Calculated properties

BeZnCdTe3 in Cc | DFT-HSE06 | calculated band gap: 2.5 eV
Sn2PbGe3Si4 in Pm | DFT-HSE06 (remark: doubtful: the step to a band edge, which was taken from another method's bands, may not hold here) | calculated band gap: 0.0 eV
cobalt antimony sulfide(001) slab in P213, film thickness 11.7 Å | DFT-PBE | calculated band gap: 0.2 eV; vs measured: CoSbS (Pbca): optical gap = 0.62 eV (roughly, below 200 K, by extrapolating the optical absorption edge, on a single crystal)
In4AlGaAs6 in Cm | DFT-r2SCAN | calculated band gap: 0.5 eV